DFT results

cubic SnSi5N8 (space group F-43m) by DFT (PBEsol) -> average electron effective mass 0.47 mₑ
monoclinic Mg2SnCdSe4 (space group C2/m) by r²SCANh -> computed energy band gap 1.0 eV
HfZrV2N4 (space group P3m1) by r²SCAN+D3(BJ) -> magnetic moment 0.2 μ_B/atom
orthorhombic Rb2CuPo2 (space group Ibam), +0.5% biaxial strain parallel to (001) by r2SCAN meta-GGA -> volume per atom 41 A^3/atom
monoclinic In5P2As2Sb (space group C2) by revM11 -> computed energy band gap 4.5 eV
Y2Se3 (space group P-3m1) by DFT (PBEsol) -> G_Hill 14.50 GPa, Young's modulus (Voigt–Reuss–Hill average) 40.29 GPa, C11 78.64 GPa, C12 55.30 GPa, C13 53.03 GPa
CaCu2O3 (space group Cmmm) by DFT (PBEsol) -> computed energy band gap 0.0 eV
cubic HfFeRhIn (space group F-43m) by DFT (PBEsol) (remark: without LO-TO splitting) -> highest phonon wavenumber at q = 0 (without LO–TO splitting) 215 1/cm
orthorhombic HfZr2Pd4Ge2Si2 (space group Immm) by PET-OMat-S (machine-learned potential) -> volume per atom 17 A^3/atom
orthorhombic BiGa2AlN4 (space group Ama2) by r2SCAN meta-GGA -> computed energy band gap 0.6 eV
orthorhombic Ir5Co (space group Amm2), parallel magnetic moments by BLYP -> density of states within about 0.4 eV of the Fermi energy 1.434 states/eV per atom, spin polarization ratio near the Fermi energy 1.46 %, maximum spin magnetic moment on a single atom 1.588 Bohr magnetons
Ir4Pt6Ni2CuAu3 (space group P1), at 6 GPa by HSE06 hybrid DFT -> density of states within about 0.4 eV of the Fermi energy 0.646 states/eV per atom
monoclinic AgAuCl4 (space group C2/m) by HSE06+BSE -> median energy of optical transitions 5.538 eV
W2Ru2Cu3Ni (space group Pmmm) by r2SCAN meta-GGA -> density of states within about 0.4 eV of the Fermi energy 0.716 states/eV per atom, E − E(Fmmm ordering) -2.303 meV atom⁻¹
wurtzite ZnTe (space group P6_3mc) by DFT-LDA -> computed minimum direct band gap 1.325 eV; vs experimental value: ZnTe (P63mc): band gap 2.3 eV (nanostructure, micro-photoluminescence of single nanowires at room temperature)
rhombohedral Sc4PtNi2Al (space group R-3m), (0001) in-plane biaxial strain of -1.5%, no out-of-plane cell relaxation by DFT (PBEsol) -> density of states within about 0.2 eV of the Fermi energy 0.696 states/eV per atom, E_strain 6.535 meV atom⁻¹, half-trace of the in-plane stress tensor (compression negative) -4.291 GPa
orthorhombic Y2AlSi (space group Amm2) by HSE12 -> density of states within about 0.2 eV of the Fermi energy 0.432 states/eV per atom
Mn14RuCo (space group P4/mmm) by MACE-MPA-0 (machine-learned potential) -> C44 118.0 GPa, polycrystalline Poisson's ratio ν (Hill average) 0.275, polycrystalline P-wave velocity 5.150 km/s, polycrystalline shear wave velocity 2.868 km/s, Debye temperature derived from elastic moduli 422.3 K
orthorhombic VAu2 (space group Cmcm) by PBEsol+DMFT -> max. long-lived d moment (PM state) 2.306 Bohr magnetons, largest instantaneous d-electron local moment 2.783 Bohr magnetons
tetragonal Ti3Ga (space group I4/mmm) by DFT (PBEsol) -> density of states within about 0.2 eV of the Fermi energy 0.939 states/eV per atom, mean carrier speed at the Fermi energy 2.550 10⁵ m/s
monoclinic Ag4Zn2SiGeSe4Te4 (space group C2) by HSE06 hybrid DFT -> average electron effective mass 0.14 mₑ
PdAgCuO4 (space group Imma), +1% biaxial strain in the (001) plane by DFT (PBEsol) -> volume per atom 12 A^3/atom
rhombohedral VSb3Se8 (space group R-3m) by sX-LDA -> maximum spin magnetic moment on a single atom 2.415 Bohr magnetons
tetragonal Sc5Cu4Al (space group P4/mmm), under uniaxial strain of +1.5% in the [100] direction by HISS -> computed energy band gap 0.0 eV
orthorhombic Nb15Co (space group Cmmm), +1.6% strain along [010], no Poisson relaxation by HSE06 hybrid DFT -> density of states within about 0.4 eV of the Fermi energy 0.977 states/eV per atom
rhombohedral Zr3Ti3Ir2 (space group R32) by MACE-MPA-0 (machine-learned potential) -> ΔE_f -0.4 eV per atom
rhombohedral NaSn2As2 (space group R-3m), under uniaxial strain of +0.75% in the [1-100] direction by DFT (PBEsol) -> volume per atom 26 A^3/atom; vs experimental value: unstrained NaSn2As2 (R-3m): volume 25.55 Å³/atom (diffraction)
rhombohedral As2SSe2 (space group R-3m), +2.4% strain along [11-20], no Poisson relaxation by rev-vdW-DF2 (remark: doubtful: the gap is so narrow that the bands may be inverted) -> average electron effective mass 0.11 mₑ
monoclinic BaAu2As2 (space group P2_1/m) by DFT-LDA (remark: doubtful: it includes the strain energy of another functional's geometry) -> ΔE_f -0.6 eV per atom
orthorhombic Fe4Ni5Pt (space group Amm2) by r2SCAN meta-GGA -> volume per atom 12 A^3/atom
YB2C (space group Pmma) by PET-OMat-S (machine-learned potential) -> lowest ω_opt(Γ) (< 0 if imaginary) 159.5 1/cm
rhombohedral Sc3Al2Ga2N7 (space group R3m) by r2SCAN meta-GGA -> computed minimum direct band gap 2.308 eV